TmLa$_{2}$O$_{4}$I (P4/mmm) by r2SCAN meta-GGA => magnetic moment 0.25 μB per atom
Mg2ZnCdSe4 (Cm), +2% biaxial strain in the (010) plane by GGA-PBEsol => elastic strain energy 5.451 meV/atom, average in-plane stress (tensile positive) 1.703 GPa
MnCo (Pm-3m) by GGA-PBEsol => magnetic moment 1.99 μB per atom
MgY$_{2}$Ag (Fm$\bar{3}$m) by N12 => density of electronic states g(E) within roughly 0.2 eV on either side of the Fermi level 1.413 states/eV per atom, Fermi velocity averaged over the Fermi surface 2.345 10⁵ m/s, polycrystalline shear modulus in the Voigt-Reuss-Hill approximation 21.37 GPa, Young's modulus E in the Hill approximation 56.16 GPa, elastic constant C$_{11}$ 66.66 GPa, elastic constant C$_{12}$ 42.31 GPa
Sr$_{2}$Ag$_{3}$In (Cm), in the Ba$_{2}$Ag$_{3}$In lattice by r²SCAN+D3(BJ) => density of electronic states g(E) within roughly 0.2 eV on either side of the Fermi level 0.554 states/eV per atom
Xe (P63/mmc), at 3 GPa by rVV10 => atomic volume 43.0 A^3/atom
ScYPt$_{2}$ (P4/mmm) by GGA-PBEsol => elastic constant C$_{13}$ 114.8 GPa, elastic constant C$_{33}$ 193.1 GPa, elastic constant C$_{44}$ 45.82 GPa, Drude plasma energy ħω_p averaged over directions 6.468 eV, ab-plane unscreened plasma frequency 6.496 eV, Drude ħω_p (c-axis component) 6.413 eV
Ag$_{3}$As (Pmmn) by r2SCAN meta-GGA => calculated band gap 0.00 eV
CaPb$_{2}$WO$_{6}$ (C2/m) by PET-OMat-S (machine-learned potential) (remark: without LO-TO splitting) => top zone-centre optical mode 756 1/cm
MgAt$_{2}$ (P4$_{2}$/nmc) by r²SCAN+D4+SOC => calculated lowest direct bandgap 2.011 eV
SiC (Imm2) by r2SCAN meta-GGA => atomic volume 10.9 A^3/atom [measured: SiC (R3m): volume 10.33 Å³/atom (diffraction)]
ordered InAl$_{0.5}$Ga$_{0.5}$S$_{3}$ (P1) by HSE06 hybrid DFT => calculated lowest direct bandgap 2.768 eV
ordered Mg$_{0.5}$Zn$_{0.5}$SiSb$_{1.5}$P$_{0.5}$ (P1), uniaxial [001] strain of +0.8% by PBEsol+D3(BJ) => calculated lowest direct bandgap 0.652 eV
CaSc$_{2}$O$_{4}$ (Fd$\bar{3}$m) by PET-MAD-S 1.6 (machine-learned potential) => longitudinal wave speed c$_{L}$ in a polycrystal 7.772 km/s, transverse elastic wave velocity in the polycrystal 3.945 km/s, θ$_{D}$ from the mean sound velocity 555.7 K
Nb$_{3}$Ru (C2/m) by r2SCAN meta-GGA => atomic volume 16.7 A^3/atom
FeCo$_{4}$Mn (P6/mmm), +2.4% strain along the [0001] axis, no transverse cell relaxation by PBEsol+SOC (remark: doubtful) => density of electronic states g(E) within roughly 0.2 eV on either side of the Fermi level 0.984 states/eV per atom, highest spin moment of any atom 2.963 μB, highest atom-resolved orbital moment m$_{L}$ in absolute value 0.047 μB